Calculated properties

Calculations on GdCu2P2 (I4/mmm) with SevenNet-l3i5 (machine-learned potential) yield a single-crystal elastic constant C44 of 10.97 GPa, a ν (Hill average) of 0.403, an isotropic aggregate VP of 4.420 km/s, a transverse acoustic velocity vT in polycrystalline form of 1.784 km/s and an elastic Debye temperature θD of 237.6 K. Calculations on ZnMgO2 (#122) (+0.75% equibiaxial strain in (001)) with GW (G₀W₀@PBE) yield a calculated smallest valence-to-conduction band gap at the same k-point of 3.760 eV. Experiment gives ZnMgO2 (alloy, P63mc) a band gap of 4.5 eV (film). Calculations on RuCs3O4 (#139) with PET-OMat-S (machine-learned potential) yield a modulus of rigidity (Hill average) of 9.07 GPa, an E_VRH of 24.61 GPa, a single-crystal elastic constant C11 of 59.37 GPa, a single-crystal elastic constant C12 of 28.51 GPa, a single-crystal elastic constant C13 of 17.38 GPa and a single-crystal elastic constant C33 of 31.13 GPa. With PET-OMat-S (machine-learned potential), we obtain for Ti4WTa5 (#123) (under 3 GPa pressure) a volume per atom of 17 Å^3/atom. Calculations on AlIn4PAs4 (#44) with SevenNet-0 (machine-learned potential) yield a volume per atom of 28 Å^3/atom. Calculations on AlIn7Sb8 (#25) with HSE06 (remark: doubtful) yield a DOS within ~0.4 eV of EF of 0.330 states/eV per atom. With r2SCAN, we obtain for SnIn2S (#122) (+4.5% equibiaxial strain in (001)) a strain energy of 18.48 meV/atom and a ⟨σ∥⟩ (tension positive) of 2.045 GPa. Calculations on Ge3Se4 (#12) (-1.6% equibiaxial strain in (010)) with r2SCAN yield a longest Se–neighbour distance in the first coordination sphere of 2.839 Å and an out-of-plane strain normal to (010) of 1.257 %. With PBEsol, we obtain for AlCu5Pt (#160) a DOS within ~0.2 eV of EF of 0.356 states/eV per atom. Calculations on Pt2S3Te (#6) with HSE06+D3(BJ) (remark: doubtful) yield a calculated band-gap energy of 0.3 eV. Calculations on Mn5Sc4Y (#123) with r2SCAN yield a magnetization M of 1.4 μ_B/atom. Calculations on V2TeSe6 (#162) (using the Sn2TeSe6 cell parameters) with r2SCAN+D3(BJ) yield a magnetization M of 0.3 μ_B/atom.